{"formula": "FeB-type YPt", "sg": "Pnma", "xc": "r2SCAN", "volume [Å³/atom]": 22.1}
{"formula": "chalcopyrite copper iron sulfide", "xc": "HSE06", "volume [Å³/atom]": 18.6, "measured": "volume = 18.22 Å³/atom (diffraction)"}